First-principles data

rutile TiO2 with 1 Be for Ti and 2 Ta for Ti in 16 formula units, lowest arrangement found, stress-free, space group Cm, the ideal rutile cell's axes a ≤ b by LDA (remark: not checked against measurements; the rutile cell is partly reconstructed; the rutile cell can't hold a distortion that may lower it) => unit-cell dimension a 4.564 Å, lattice parameter b 4.625 Å, lattice parameter c 2.921 Å, unit-cell volume per formula unit (V/Z) 30.82 Å³, largest absolute difference between a cell angle and 90° 0.1 deg
w-Al0.583Ga0.417N with a 180° domain wall on (10-10), inversion boundary IDB* with zigzag structure, one sample of random alloy disorder on 216 sites by r²SCAN+rVV10 => a-axis lattice constant of the single-domain state 3.132 Å, unit-cell parameter c in the single-domain state 5.066 Å
layered hexagonal phase of GaN containing calcium at 16.7% and tantalum at 8.33% of the cation sites, constrained to stay flat, cell and ions relaxed to zero stress, single Ga36Ca8Ta4N48 SQS cell by r²SCAN+rVV10 (remark: not checked against measurements) => a-axis length 3.464 Å, lattice constant c 4.622 Å
wurtzite ZnO containing 16.7 at.% magnesium relative to total cations, (0001) film, +3% biaxial strain, one Zn40Mg8O48 SQS by r²SCAN+rVV10 (remark: not checked against measurements) => a-axis length 3.329 Å, lattice constant c 4.990 Å
Pca2₁ Hf0.5Zr0.5O2 with 9.38% Mg on cation sites, compensated by vacancies on 4.69% of O sites, cell and ions relaxed to zero stress, single Zr15Hf14Mg3O61 SQS cell by r²SCAN+rVV10 (remark: not checked against measurements) => a-axis length 5.200 Å, lattice constant b 5.044 Å, lattice constant c 5.069 Å
cerium-doped ZrO2 in the polar Pca2_1 phase, Ce on 3.12% of cation sites, cell and ions relaxed to zero stress, single Zr31CeO64 SQS cell by HSE06 (remark: not checked against measurements) => a-axis length 5.277 Å, lattice constant b 5.070 Å, lattice constant c 5.096 Å
perovskite SrHfO3 with 1 Sc substituting for Hf and 1 H interstitial per 8 formula units, minimum-energy configuration among those sampled, fully optimized, P1 symmetry, a ≤ b ≤ c in pseudocubic notation by r²SCAN+rVV10 (remark: not checked against measurements) => unit-cell dimension a 4.067 Å, lattice parameter b 4.084 Å, lattice parameter c 4.089 Å, unit-cell volume per formula unit (V/Z) 67.90 Å³, avg. ∠M–X–M (X = anion linking MX₆ octahedra) 156.9 deg, largest absolute difference between a cell angle and 90° 0.4 deg
cation-codoped polar orthorhombic ZrO2 containing Y (6.25% of cation sites) and Nb (6.25% of cation sites), cell and ions relaxed to zero stress, single Zr28Y2Nb2O64 SQS cell by r²SCAN+rVV10 (remark: not checked against measurements) => a-axis length 5.276 Å, lattice constant b 5.069 Å, lattice constant c 5.091 Å
wurtzite GaN containing 4.17 at.% dysprosium relative to total cations, cell and ions relaxed to zero stress, single Ga46Dy2N48 SQS cell by PBEsol (remark: not checked against measurements) => a-axis length 3.207 Å, lattice constant c 5.210 Å
polar orthorhombic (Pca21) ZrO2 with Gd on 6.25% of the cation sites and F on 3.12% of the anion sites, stress-free, one quasi-random Zr30Gd2O62F2 cell by LDA (remark: not checked against measurements) => a-axis length 5.232 Å, lattice constant b 5.042 Å, lattice constant c 5.060 Å
CaRh2Ge2 (space group I4/mmm) by PBEsol => unit cell dimension a 4.1169 Å, lattice parameter c 10.3493 Å
w-AlN:(Be,O) with Be substituting 2.08% of cations and O substituting 2.08% of anions, cell and ions relaxed to zero stress, single Al47BeN47O SQS cell by HSE06 (remark: not checked against measurements) => a-axis length 3.102 Å, lattice constant c 4.957 Å
HfOs (space group Pm-3m) by PBEsol => unit cell dimension a 3.224 Å; vs measured: a = 3.239 Å (diffraction)
rutile TiO2 codoped with 1 Nd_Ti and 1 F_O per 8 f.u., most stable configuration found, cell and ions fully relaxed, P1 symmetry, ideal rutile axes (a ≤ b) by r²SCAN+rVV10 (remark: not checked against measurements; the rutile cell is partly reconstructed) => unit-cell dimension a 4.875 Å, lattice parameter b 4.897 Å, lattice parameter c 2.989 Å, unit-cell volume per formula unit (V/Z) 35.32 Å³, largest absolute difference between a cell angle and 90° 8.1 deg
silicon-doped Hf0.5Zr0.5O2 in the polar Pca2_1 phase, Si on 6.25% of cation sites, (111) film, 0% biaxial strain, one Hf15Zr15Si2O64 SQS by r²SCAN (remark: not checked against measurements) => a-axis length 5.298 Å, lattice constant b 5.042 Å, lattice constant c 5.055 Å
(111)-oriented SrTiO3/LaAlO3 perovskite superlattice, period of 2 + 2 cation planes, relaxed to zero stress, space group P1, axes a_pc ≤ b_pc ≤ c_pc by LDA (remark: not checked against measurements; functionals give different space groups) => unit-cell dimension a 3.799 Å, lattice parameter b 3.804 Å, lattice parameter c 3.805 Å, unit-cell volume per formula unit (V/Z) 54.99 Å³, avg. ∠M–X–M (X = anion linking MX₆ octahedra) 168.9 deg, largest absolute difference between a cell angle and 90° 0.1 deg